Calculated properties

compound & space group & case & method & result & experiment \\
\hline
wurtzite beryllium oxide & - & - & r²SCAN, harmonic & lowest zone-center optical phonon frequency from r2SCAN (imaginary modes shown as negative) 340 cm^-1; highest Γ-point phonon frequency without LO-TO splitting (r2SCAN) 897 cm^-1; ω$_{min}$ at cell-doubling q-points (r2SCAN, negative if imaginary) 240 cm^-1; r2SCAN most negative phonon frequency (0 if no imaginary modes) 0 cm^-1; upper limit of the r2SCAN phonon spectrum 1112 cm^-1; ⟨ω$_{ph}$⟩ (r2SCAN) 630 cm^-1 & highest zone-centre phonon 1097 cm⁻¹ (bromellite, Raman) \\
MgGa$_{2}$SnN$_{4}$ & Pmn2$_{1}$ & - & r²SCAN, harmonic & lowest zone-center optical phonon frequency from r2SCAN (imaginary modes shown as negative) 123 cm^-1; highest Γ-point phonon frequency without LO-TO splitting (r2SCAN) 692 cm^-1; ω$_{min}$ at cell-doubling q-points (r2SCAN, negative if imaginary) 81 cm^-1; r2SCAN most negative phonon frequency (0 if no imaginary modes) 0 cm^-1; upper limit of the r2SCAN phonon spectrum 731 cm^-1; ⟨ω$_{ph}$⟩ (r2SCAN) 405 cm^-1 & - \\
SrZnO$_{2}$ (strontium zinc oxide) & Pnma & - & r²SCAN, harmonic & lowest zone-center optical phonon frequency from r2SCAN (imaginary modes shown as negative) 42 cm^-1; highest Γ-point phonon frequency without LO-TO splitting (r2SCAN) 652 cm^-1; ω$_{min}$ at cell-doubling q-points (r2SCAN, negative if imaginary) 30 cm^-1; r2SCAN most negative phonon frequency (0 if no imaginary modes) 0 cm^-1; upper limit of the r2SCAN phonon spectrum 655 cm^-1; ⟨ω$_{ph}$⟩ (r2SCAN) 269 cm^-1 & - \\
In4SbTe3 & I4/mmm & - & r²SCAN+rVV10, harmonic & lowest zone-center optical phonon frequency from r2SCAN (imaginary modes shown as negative) 37 cm^-1; highest Γ-point phonon frequency without LO-TO splitting (r2SCAN) 134 cm^-1; ω$_{min}$ at cell-doubling q-points (r2SCAN, negative if imaginary) 32 cm^-1; r2SCAN most negative phonon frequency (0 if no imaginary modes) 0 cm^-1; upper limit of the r2SCAN phonon spectrum 134 cm^-1; ⟨ω$_{ph}$⟩ (r2SCAN) 87 cm^-1 & - \\
Tb4PdGa12 & Im-3m & - & r²SCAN, harmonic & lowest zone-center optical phonon frequency from r2SCAN (imaginary modes shown as negative) 64 cm^-1; highest Γ-point phonon frequency without LO-TO splitting (r2SCAN) 200 cm^-1; ω$_{min}$ at cell-doubling q-points (r2SCAN, negative if imaginary) 52 cm^-1; r2SCAN most negative phonon frequency (0 if no imaginary modes) 0 cm^-1; upper limit of the r2SCAN phonon spectrum 201 cm^-1; ⟨ω$_{ph}$⟩ (r2SCAN) 133 cm^-1 & - \\
rock-salt titanium carbide & - & element: Ti & r²SCAN, harmonic & lowest zone-center optical phonon frequency from r2SCAN (imaginary modes shown as negative) 511 cm^-1; highest Γ-point phonon frequency without LO-TO splitting (r2SCAN) 511 cm^-1; ω$_{min}$ at cell-doubling q-points (r2SCAN, negative if imaginary) 255 cm^-1; r2SCAN most negative phonon frequency (0 if no imaginary modes) 0 cm^-1; upper limit of the r2SCAN phonon spectrum 743 cm^-1; ⟨ω$_{ph}$⟩ (r2SCAN) 450 cm^-1 & - \\
LaTiSbO$_{6}$ & P312 & - & r²SCAN, harmonic & lowest zone-center optical phonon frequency from r2SCAN (imaginary modes shown as negative) 109 cm^-1; highest Γ-point phonon frequency without LO-TO splitting (r2SCAN) 680 cm^-1; ω$_{min}$ at cell-doubling q-points (r2SCAN, negative if imaginary) 15 cm^-1; r2SCAN most negative phonon frequency (0 if no imaginary modes) 0 cm^-1; upper limit of the r2SCAN phonon spectrum 714 cm^-1; ⟨ω$_{ph}$⟩ (r2SCAN) 363 cm^-1 & - \\
Hf$_{3}$SiC & Cmcm & element: C & r²SCAN, harmonic & lowest zone-center optical phonon frequency from r2SCAN (imaginary modes shown as negative) 96 cm^-1; highest Γ-point phonon frequency without LO-TO splitting (r2SCAN) 634 cm^-1; ω$_{min}$ at cell-doubling q-points (r2SCAN, negative if imaginary) 57 cm^-1; r2SCAN most negative phonon frequency (0 if no imaginary modes) 0 cm^-1; upper limit of the r2SCAN phonon spectrum 636 cm^-1; ⟨ω$_{ph}$⟩ (r2SCAN) 249 cm^-1 & - \\
MgHf$_{3}$N$_{4}$ & Pm$\bar{3}$m & - & r²SCAN, harmonic & lowest zone-center optical phonon frequency from r2SCAN (imaginary modes shown as negative) 140 cm^-1; highest Γ-point phonon frequency without LO-TO splitting (r2SCAN) 542 cm^-1; ω$_{min}$ at cell-doubling q-points (r2SCAN, negative if imaginary) 102 cm^-1; r2SCAN most negative phonon frequency (0 if no imaginary modes) 0 cm^-1; upper limit of the r2SCAN phonon spectrum 613 cm^-1; ⟨ω$_{ph}$⟩ (r2SCAN) 350 cm^-1 & - \\
CaTaN$_{2}$ & R$\bar{3}$m & - & r²SCAN, harmonic & lowest zone-center optical phonon frequency from r2SCAN (imaginary modes shown as negative) 162 cm^-1; highest Γ-point phonon frequency without LO-TO splitting (r2SCAN) 631 cm^-1; ω$_{min}$ at cell-doubling q-points (r2SCAN, negative if imaginary) 74 cm^-1; r2SCAN most negative phonon frequency (0 if no imaginary modes) 0 cm^-1; upper limit of the r2SCAN phonon spectrum 631 cm^-1; ⟨ω$_{ph}$⟩ (r2SCAN) 336 cm^-1 & - \\
Bi$_{2}$MgSnO$_{6}$ & P2$_{1}$/c & - & r²SCAN, harmonic & lowest zone-center optical phonon frequency from r2SCAN (imaginary modes shown as negative) 48 cm^-1; highest Γ-point phonon frequency without LO-TO splitting (r2SCAN) 611 cm^-1; ω$_{min}$ at cell-doubling q-points (r2SCAN, negative if imaginary) 31 cm^-1; r2SCAN most negative phonon frequency (0 if no imaginary modes) 0 cm^-1; upper limit of the r2SCAN phonon spectrum 622 cm^-1; ⟨ω$_{ph}$⟩ (r2SCAN) 296 cm^-1 & - \\
NdRu2B2 & Fddd & - & r²SCAN, harmonic & lowest zone-center optical phonon frequency from r2SCAN (imaginary modes shown as negative) 70 cm^-1; highest Γ-point phonon frequency without LO-TO splitting (r2SCAN) 751 cm^-1; ω$_{min}$ at cell-doubling q-points (r2SCAN, negative if imaginary) 61 cm^-1; r2SCAN most negative phonon frequency (0 if no imaginary modes) 0 cm^-1; upper limit of the r2SCAN phonon spectrum 751 cm^-1; ⟨ω$_{ph}$⟩ (r2SCAN) 300 cm^-1 & - \\
CaFe2O4-type strontium yttrium oxide & - & element: Sr & r²SCAN, harmonic & lowest zone-center optical phonon frequency from r2SCAN (imaginary modes shown as negative) 71 cm^-1; highest Γ-point phonon frequency without LO-TO splitting (r2SCAN) 617 cm^-1; ω$_{min}$ at cell-doubling q-points (r2SCAN, negative if imaginary) 45 cm^-1; r2SCAN most negative phonon frequency (0 if no imaginary modes) 0 cm^-1; upper limit of the r2SCAN phonon spectrum 628 cm^-1; ⟨ω$_{ph}$⟩ (r2SCAN) 287 cm^-1 & - \\
La$_{6}$FeSn$_{2}$ & Fm$\bar{3}$m & - & r²SCAN, harmonic & lowest zone-center optical phonon frequency from r2SCAN (imaginary modes shown as negative) -18 cm^-1; highest Γ-point phonon frequency without LO-TO splitting (r2SCAN) 167 cm^-1; ω$_{min}$ at cell-doubling q-points (r2SCAN, negative if imaginary) 33 cm^-1; r2SCAN most negative phonon frequency (0 if no imaginary modes) -18 cm^-1; upper limit of the r2SCAN phonon spectrum 167 cm^-1 & - \\
SrFeTeO$_{6}$ & C2 & - & harmonic phonons (r²SCAN, with PBEsol+U's Born charges) & lowest zone-center optical phonon frequency from r2SCAN (imaginary modes shown as negative) 123 cm^-1; highest Γ-point phonon frequency without LO-TO splitting (r2SCAN) 718 cm^-1; ω$_{min}$ at cell-doubling q-points (r2SCAN, negative if imaginary) 31 cm^-1; r2SCAN most negative phonon frequency (0 if no imaginary modes) 0 cm^-1; upper limit of the r2SCAN phonon spectrum 733 cm^-1; ⟨ω$_{ph}$⟩ (r2SCAN) 371 cm^-1 & - \\
B2 RuGa & Pm$\bar{3}$m & element: Ru & r²SCAN, harmonic & lowest zone-center optical phonon frequency from r2SCAN (imaginary modes shown as negative) 220 cm^-1; highest Γ-point phonon frequency without LO-TO splitting (r2SCAN) 220 cm^-1; ω$_{min}$ at cell-doubling q-points (r2SCAN, negative if imaginary) 83 cm^-1; r2SCAN most negative phonon frequency (0 if no imaginary modes) 0 cm^-1; upper limit of the r2SCAN phonon spectrum 260 cm^-1; ⟨ω$_{ph}$⟩ (r2SCAN) 167 cm^-1 & - \\
PdSO$_{4}$ (palladium sulfate) & C2/c & - & r²SCAN, harmonic & lowest zone-center optical phonon frequency from r2SCAN (imaginary modes shown as negative) 103 cm^-1; highest Γ-point phonon frequency without LO-TO splitting (r2SCAN) 1140 cm^-1; ω$_{min}$ at cell-doubling q-points (r2SCAN, negative if imaginary) 16 cm^-1; r2SCAN most negative phonon frequency (0 if no imaginary modes) 0 cm^-1; upper limit of the r2SCAN phonon spectrum 1158 cm^-1; ⟨ω$_{ph}$⟩ (r2SCAN) 493 cm^-1 & - \\
zinc-blende cadmium selenide & - & - & r²SCAN+rVV10, harmonic & lowest zone-center optical phonon frequency from r2SCAN (imaginary modes shown as negative) 168 cm^-1; highest Γ-point phonon frequency without LO-TO splitting (r2SCAN) 168 cm^-1; ω$_{min}$ at cell-doubling q-points (r2SCAN, negative if imaginary) 31 cm^-1; r2SCAN most negative phonon frequency (0 if no imaginary modes) 0 cm^-1; upper limit of the r2SCAN phonon spectrum 206 cm^-1; ⟨ω$_{ph}$⟩ (r2SCAN) 124 cm^-1 & zone-centre TO phonon 169 cm⁻¹ (zincblende, 300 K) \\
Ca3SiO5 & P63mc & - & r²SCAN, harmonic & lowest zone-center optical phonon frequency from r2SCAN (imaginary modes shown as negative) 56 cm^-1; highest Γ-point phonon frequency without LO-TO splitting (r2SCAN) 921 cm^-1; ω$_{min}$ at cell-doubling q-points (r2SCAN, negative if imaginary) 81 cm^-1; r2SCAN most negative phonon frequency (0 if no imaginary modes) 0 cm^-1; upper limit of the r2SCAN phonon spectrum 994 cm^-1; ⟨ω$_{ph}$⟩ (r2SCAN) 384 cm^-1 & - \\
MgCN$_{2}$ (magnesium cyanamide) & R$\bar{3}$m & - & r²SCAN+rVV10, harmonic & lowest zone-center optical phonon frequency from r2SCAN (imaginary modes shown as negative) 263 cm^-1; highest Γ-point phonon frequency without LO-TO splitting (r2SCAN) 2143 cm^-1; ω$_{min}$ at cell-doubling q-points (r2SCAN, negative if imaginary) 25 cm^-1; r2SCAN most negative phonon frequency (0 if no imaginary modes) 0 cm^-1; upper limit of the r2SCAN phonon spectrum 2288 cm^-1; ⟨ω$_{ph}$⟩ (r2SCAN) 600 cm^-1 & - \\
SrZn$_{2}$O$_{3}$ & Cmc2$_{1}$ & - & r²SCAN, harmonic & lowest zone-center optical phonon frequency from r2SCAN (imaginary modes shown as negative) 80 cm^-1; highest Γ-point phonon frequency without LO-TO splitting (r2SCAN) 571 cm^-1; ω$_{min}$ at cell-doubling q-points (r2SCAN, negative if imaginary) 16 cm^-1; r2SCAN most negative phonon frequency (0 if no imaginary modes) 0 cm^-1; upper limit of the r2SCAN phonon spectrum 579 cm^-1; ⟨ω$_{ph}$⟩ (r2SCAN) 286 cm^-1 & - \\
Sc$_{2}$MgO & P6$_{3}$/mmc & - & r²SCAN, harmonic & lowest zone-center optical phonon frequency from r2SCAN (imaginary modes shown as negative) 49 cm^-1; highest Γ-point phonon frequency without LO-TO splitting (r2SCAN) 426 cm^-1; ω$_{min}$ at cell-doubling q-points (r2SCAN, negative if imaginary) 32 cm^-1; r2SCAN most negative phonon frequency (0 if no imaginary modes) 0 cm^-1; upper limit of the r2SCAN phonon spectrum 427 cm^-1; ⟨ω$_{ph}$⟩ (r2SCAN) 249 cm^-1 & - \\
ordered MgSe$_{0.5}$S$_{0.5}$ & P$\bar{4}$m2 & - & r²SCAN, harmonic & lowest zone-center optical phonon frequency from r2SCAN (imaginary modes shown as negative) 108 cm^-1; highest Γ-point phonon frequency without LO-TO splitting (r2SCAN) 332 cm^-1; ω$_{min}$ at cell-doubling q-points (r2SCAN, negative if imaginary) 61 cm^-1; r2SCAN most negative phonon frequency (0 if no imaginary modes) 0 cm^-1; upper limit of the r2SCAN phonon spectrum 394 cm^-1; ⟨ω$_{ph}$⟩ (r2SCAN) 219 cm^-1 & - \\
LiY3Te4 & I4/mmm & - & r²SCAN+rVV10, harmonic & lowest zone-center optical phonon frequency from r2SCAN (imaginary modes shown as negative) 50 cm^-1; highest Γ-point phonon frequency without LO-TO splitting (r2SCAN) 203 cm^-1; ω$_{min}$ at cell-doubling q-points (r2SCAN, negative if imaginary) 40 cm^-1; r2SCAN most negative phonon frequency (0 if no imaginary modes) 0 cm^-1; upper limit of the r2SCAN phonon spectrum 208 cm^-1; ⟨ω$_{ph}$⟩ (r2SCAN) 119 cm^-1 & - \\
ScCdIn2 & P4/mmm & - & r²SCAN, harmonic & lowest zone-center optical phonon frequency from r2SCAN (imaginary modes shown as negative) 84 cm^-1; highest Γ-point phonon frequency without LO-TO splitting (r2SCAN) 204 cm^-1; ω$_{min}$ at cell-doubling q-points (r2SCAN, negative if imaginary) 54 cm^-1; r2SCAN most negative phonon frequency (0 if no imaginary modes) 0 cm^-1; upper limit of the r2SCAN phonon spectrum 217 cm^-1; ⟨ω$_{ph}$⟩ (r2SCAN) 119 cm^-1 & - \\
La$_{4}$As$_{3}$S & Cmmm & element: S & r²SCAN, harmonic & lowest zone-center optical phonon frequency from r2SCAN (imaginary modes shown as negative) 83 cm^-1; highest Γ-point phonon frequency without LO-TO splitting (r2SCAN) 210 cm^-1; ω$_{min}$ at cell-doubling q-points (r2SCAN, negative if imaginary) 54 cm^-1; r2SCAN most negative phonon frequency (0 if no imaginary modes) 0 cm^-1; upper limit of the r2SCAN phonon spectrum 210 cm^-1; ⟨ω$_{ph}$⟩ (r2SCAN) 132 cm^-1 & - \\
Sc$_{2}$InS & P6$_{3}$/mmc & - & r²SCAN, harmonic & lowest zone-center optical phonon frequency from r2SCAN (imaginary modes shown as negative) 64 cm^-1; highest Γ-point phonon frequency without LO-TO splitting (r2SCAN) 354 cm^-1; ω$_{min}$ at cell-doubling q-points (r2SCAN, negative if imaginary) 39 cm^-1; r2SCAN most negative phonon frequency (0 if no imaginary modes) 0 cm^-1; upper limit of the r2SCAN phonon spectrum 370 cm^-1; ⟨ω$_{ph}$⟩ (r2SCAN) 198 cm^-1 & - \\
MgHg$_{2}$Se$_{3}$ & Imm2 & - & r²SCAN+rVV10, harmonic & lowest zone-center optical phonon frequency from r2SCAN (imaginary modes shown as negative) 20 cm^-1; highest Γ-point phonon frequency without LO-TO splitting (r2SCAN) 289 cm^-1; ω$_{min}$ at cell-doubling q-points (r2SCAN, negative if imaginary) 16 cm^-1; upper limit of the r2SCAN phonon spectrum 301 cm^-1 & - \\
Sb4O5I2 & P21/c & - & r²SCAN+D4, harmonic & lowest zone-center optical phonon frequency from r2SCAN (imaginary modes shown as negative) -7 cm^-1; highest Γ-point phonon frequency without LO-TO splitting (r2SCAN) 818 cm^-1; ω$_{min}$ at cell-doubling q-points (r2SCAN, negative if imaginary) -22 cm^-1; r2SCAN most negative phonon frequency (0 if no imaginary modes) -22 cm^-1; upper limit of the r2SCAN phonon spectrum 842 cm^-1 & - \\
dolomite calcium magnesium carbonate & - & - & r²SCAN, harmonic & lowest zone-center optical phonon frequency from r2SCAN (imaginary modes shown as negative) 152 cm^-1; highest Γ-point phonon frequency without LO-TO splitting (r2SCAN) 1453 cm^-1; ω$_{min}$ at cell-doubling q-points (r2SCAN, negative if imaginary) 77 cm^-1; r2SCAN most negative phonon frequency (0 if no imaginary modes) 0 cm^-1; upper limit of the r2SCAN phonon spectrum 1585 cm^-1; ⟨ω$_{ph}$⟩ (r2SCAN) 572 cm^-1 & highest zone-centre phonon 1441 cm⁻¹ (295 K, Raman) \\
CrMnB3 & Cmcm & - & r²SCAN, harmonic & lowest zone-center optical phonon frequency from r2SCAN (imaginary modes shown as negative) 157 cm^-1; highest Γ-point phonon frequency without LO-TO splitting (r2SCAN) 877 cm^-1; ω$_{min}$ at cell-doubling q-points (r2SCAN, negative if imaginary) 88 cm^-1; r2SCAN most negative phonon frequency (0 if no imaginary modes) 0 cm^-1; upper limit of the r2SCAN phonon spectrum 895 cm^-1; ⟨ω$_{ph}$⟩ (r2SCAN) 465 cm^-1 & - \\
Cs$_{2}$Sb$_{3}$Te$_{6}$ & C2/m & - & r²SCAN+rVV10, harmonic & lowest zone-center optical phonon frequency from r2SCAN (imaginary modes shown as negative) 36 cm^-1; highest Γ-point phonon frequency without LO-TO splitting (r2SCAN) 179 cm^-1; ω$_{min}$ at cell-doubling q-points (r2SCAN, negative if imaginary) 15 cm^-1; r2SCAN most negative phonon frequency (0 if no imaginary modes) 0 cm^-1; upper limit of the r2SCAN phonon spectrum 186 cm^-1; ⟨ω$_{ph}$⟩ (r2SCAN) 81 cm^-1 & - \\